First-principles data

Zr2P2O (C2/m) (-1% biaxial strain in the (100) plane) was studied in SG4, where its atomic volume equals 17.7 Å^3/atom.

Mg2CdZnS4 (Amm2) was studied in AM05, where its atomic volume equals 22.4 Å^3/atom.

rock-salt indium nitride (+1% uniaxial strain along [111]) was studied in r²SCAN, where its atomic volume equals 12.7 Å^3/atom. In experiments on unstrained InN (P63mc), the volume is 15.39 Å³/atom (diffraction).

Within SOGGA11, Sc3FeO (Pm-3m) is found to have an atomic volume of 16.9 Å^3/atom.

Fe4Ga3 (I4/mmm) was studied in PET-OMat-S (machine-learned potential), where its atomic volume equals 13.0 Å^3/atom.

ScSb3STe5 (Pm) was studied in rVV10, where its atomic volume equals 32.0 Å^3/atom.

Gd3InO (P-4m2) was studied in r²SCAN, where its atomic volume equals 22.6 Å^3/atom.

Within r2SCAN+SOC, VMo3Cu4Al4 (I4mm) is found to have an atomic volume of 13.9 Å^3/atom.

Within optB86b-vdW, IrNi2MgB (P4/mmm) is found to have an atomic volume of 12.2 Å^3/atom.

Sr2NiCuSb2 (P-6m2) (-1.2% biaxial strain in the (0001) plane) was studied in r2SCAN+rVV10, where its atomic volume equals 25.0 Å^3/atom.

Within SCAN+rVV10, MgIr2Ga (P4/mmm) (+1.5% biaxial strain in the (100) plane) is found to have an atomic volume of 13.8 Å^3/atom.

Within r2SCAN+rVV10, 2H-tin disulfide (-1% uniaxial strain along [1-100]) is found to have an atomic volume of 22.9 Å^3/atom.

Ba4SbICl4 (Cm) (+1% uniaxial strain along [010]) was studied in PET-OMAD-S+D3(BJ) (machine-learned potential), where its atomic volume equals 35.7 Å^3/atom.

CaMgRh2C2 (Fmmm) was studied in HISS, where its atomic volume equals 14.6 Å^3/atom.

Within vdW-DF-C09, ScGaAlN3 (P3m1) is found to have an atomic volume of 9.8 Å^3/atom.

Cd2AgAu5 (I4/mmm) was studied in r²SCAN, where its atomic volume equals 18.0 Å^3/atom.